Computed values

Task: estimate the LDA result for Ga2NP (space group R3m, rhombohedral).
Answer: density of states within about 0.2 eV of the Fermi energy 0.078 states/eV per atom

Task: estimate the PBEsol result for the (101) surface of Bi2O2Se (space group I4/mmm) (11.1 Å film).
Answer: nearest-neighbor distance averaged over all atoms 2.359 Å, film thickness measured between the outermost atomic centers 9.620 Å and min. internuclear distance 2.163 Å

Task: estimate the rVV10 result for ordered Zr0.75Ti0.25S1.25Se0.75 (space group P3m1, trigonal).
Answer: unit-cell edge length a 3.693 Å and length of lattice vector c 23.73 Å

Q: What does PBE give for MgTa2O6 (space group P4_2/mnm, tetragonal)?
A: The V/N is 11.7 Å³ per atom.
Measurements on it find a volume of 11.38 Å³/atom (diffraction).

Task: estimate the LDA+U result for the (100) surface of Sr2HfTiO6 (space group I4/m) (5.6 Å film) (remark: doubtful: it includes the strain energy of another functional's geometry).
Answer: specific surface energy 1.30 J m-2

Task: estimate the RPBE+D3(BJ) result for the (110) surface of InP (12.6 Å film).
Answer: IP 5.25 eV
Experimentally, it has an ionisation energy of 5.69 eV (zincblende, (110) face, 300 K, photoemission).

Task: estimate the PBEsol result for BaSrHgAs2 (space group P3m1).
Answer: enthalpy of formation -0.80 eV per atom

Q: What does PBEsol give for the (010) surface of In3PAs2 (space group Imm2) (19.0 Å film)?
A: The IP is 4.88 eV.

Task: estimate the PBEsol result for Nb4CoSi (space group P4/mcc).
Answer: unit-cell edge length a 6.134 Å and length of lattice vector c 4.962 Å

Q: What does r2SCAN give for ordered Sc0.6Ga0.2Al0.2N (space group I4mm, tetragonal)?
A: The theoretical band gap Eg is 0.74 eV.

Task: estimate the PBEsol result for the (001) surface of SrCaSi (space group Pnma) (18.0 Å film).
Answer: IP 2.52 eV

Task: estimate the LDA result for the (10-10) surface of C14 Laves phase NbFe2 (4.1 Å film) (remark: doubtful: it includes the strain energy of another functional's geometry).
Answer: specific surface energy 3.65 J m-2

Task: estimate the PBEsol result for the (001) surface of KF (space group Fm-3m, cubic) (10.6 Å film).
Answer: specific surface energy 0.19 J m-2

Q: What does PBE give for the (11-20) surface of TiNbC (space group P3m1, trigonal) (7.7 Å film)?
A: The density of states within about 0.2 eV of the Fermi energy is 0.842 states/eV per atom.

Q: What does PBEsol give for a neutral Si-on-Ir antisite in IrPtSi2 (space group P21/m) (32-atom cell)?
A: The mean outward relaxation of the nearest neighbours around the defect is -0.006 Å and the largest host-atom relaxation distance is 0.222 Å.

Task: estimate the r2SCAN+D3(BJ) result for a two-dimensional structure of ordered InTe0.25Se0.25S0.5 (space group Cm, monoclinic) (2 layers) (remark: doubtful).
Answer: IP 5.66 eV

Task: estimate the PBEsol result for V_Si⁰ (site 2 of 2) in R8 Si (space group R-3, rhombohedral) (32-atom cell, from the pure elements) (remark: doubtful: it includes the strain energy of another functional's geometry).
Answer: energy of formation 2.74 eV

Task: estimate the PET-MAD-S 1.6 (machine-learned potential) result for TaMoC2 (space group P-6m2).
Answer: lowest Γ-point phonon frequency excluding acoustic modes (imaginary reported as negative) 149.3 cm⁻¹

Q: What does PBE give for Pb_As (next to 6 Hf and 3 Ru) in ordered HfRuAs0.5P0.5 (space group P-6, hexagonal) (1 in 6)?
A: The density of states within about 0.4 eV of the Fermi energy is 0.493 states/eV per atom.

Task: estimate the PBE result for Nb_Ta⁰ in TiTaNbC3 (space group P2/m, monoclinic) (24-atom cell).
Answer: mean outward relaxation of the nearest neighbours around the defect 0.007 Å and largest host-atom relaxation distance 0.008 Å

Task: estimate the PBEsol result for the (110) surface of zinc-blende AlP (space group F-43m) (7.7 Å film).
Answer: theoretical band gap Eg 1.32 eV
Measurements on bulk AlP (zincblende, F-43m) find a band gap of 2.45 eV (298 K, indirect).

Q: What does PBE give for the (11-20) surface of In2BAs3 (space group P3m1, trigonal) (4.1 Å film)?
A: The specific surface energy is 0.14 J m-2.

Q: What does HSE06@PBE give for the (111) surface of Mg2OsH6 (space group Fm-3m, cubic) (3.8 Å film)?
A: The conduction band minimum below the vacuum level is 1.04 eV.

Task: estimate the r2SCAN result for the (010) surface of ordered Hf0.75Zr0.25N (space group C2/m, monoclinic) (4.8 Å film).
Answer: specific surface energy 3.02 J m-2